Computed values

[DFT-PBEsol] Y2Cd3Si2 in C2/m: enthalpy of formation = -0.50 eV atom⁻¹
[MACE-MPA-0 (machine-learned potential)] CsLaCdCl6 in P312: V/N = 39.4 Å3/atom
[r2SCAN+rVV10] monoclinic TaPt₂S₃Se₃ in Cm: mean density of states in a window of roughly ±0.2 eV centred on E_F = 0.486 states/eV per atom
[TASK] trigonal Fe₂Al₃ in P3̄m1, with the lattice vectors of Fe₂Ga₃: net spin moment = 0.88 μB/atom
[DFT-HSE06] orthorhombic CaSc₂O₄ in Pnma, +1.5% uniaxial deformation along [010]: calculated direct band gap = 5.216 eV
[DFT-r2SCAN] orthorhombic BaSn₃S₄ in Cmmm, with the lattice vectors of BaPb₃S₄: bulk elastic modulus = 45 GPa
[PET-OMat-S (machine-learned potential)] SrCaAu2Sn2 in P-3m1: V/N = 26.0 Å3/atom
[DFT-PBEsol] ErOH in F-43m: maximum local spin moment = 2.816 μ_B
[DFT-PBEsol] orthorhombic HfGeO₄ in Cmmm (remark: without LO-TO splitting): highest optical phonon frequency at Γ = 800 1/cm
[DFT (LDA)] monoclinic Ni₂ZrTi in C2/m, P = 7.5 GPa: mean density of states in a window of roughly ±0.2 eV centred on E_F = 0.645 states/eV per atom
[DFT (LDA)] rhombohedral ZnSnO₃ in R32: C13 = 126.1 GPa, C33 = 254.2 GPa, C44 = 60.70 GPa, polycrystalline Poisson's ratio ν (Hill average) = 0.348, polycrystalline longitudinal elastic wave velocity v_l = 6.266 km s⁻¹, polycrystalline transverse sound velocity = 3.022 km s⁻¹
[DFT-r2SCAN] tetragonal BaGaSiF in P4/nmm: enthalpy of formation = -1.76 eV atom⁻¹
[DFT-PBEsol] AgInMnTe2 in I-4m2: enthalpy of formation = -0.06 eV atom⁻¹
[SevenNet-l3i5 (machine-learned potential)] TaS2 in P21/c: V/N = 19.8 Å3/atom; vs experiment: TaS2 (Fmm2): volume 35.06 Å³/atom (diffraction)
[DFT-r2SCAN] monoclinic Rb₂Na₃Br₅ in C2/m, -0.5% uniaxial deformation along [001]: average electron effective mass = 0.37 mₑ
[SCAN+rVV10] RbMnTe2 in I-4m2: V/N = 34.3 Å3/atom
[SevenNet-0 (machine-learned potential)] orthorhombic Pb₂SiO₄ in Pnma, P = 7.5 GPa: V/N = 14.1 Å3/atom; vs experiment: Pb2SiO4 (C2) at ambient pressure: volume 16.01 Å³/atom (diffraction)
[DFT (LDA)] rhombohedral Pb₄SnSe₃Te₂ in R3̄m (remark: doubtful: the gap is so narrow that the bands may be inverted): hole effective mass m_h* harmonically averaged over directions = 0.084 mₑ
[DFT (LDA)] monoclinic AlCu₇ in P2/m: calculated E_g = 0.00 eV
[SevenNet-l3i5 (machine-learned potential)] Mg2CoSn in P63/mmc: V/N = 17.9 Å3/atom
[DFT-HSE06] orthorhombic MgRh₄Al₃ in Cmmm: calculated E_g = 0.00 eV
[PET-MAD-S 1.6 (machine-learned potential)] cubic BaNbS₃ in Pm3̄m: V/N = 23.3 Å3/atom
[HSE06+D3(BJ)] trigonal InSbSSe₂ in P3m1, -1% uniaxial deformation along [112̄0]: average electron effective mass = 0.17 mₑ
[DFT-HSE06] 2H-AgAlO₂, shear strain of +1.2% between the [112̄0] and [11̄00] directions: calculated E_g = 2.89 eV; vs experiment: unstrained AgAlO2 (Pna21): band gap 2.83 eV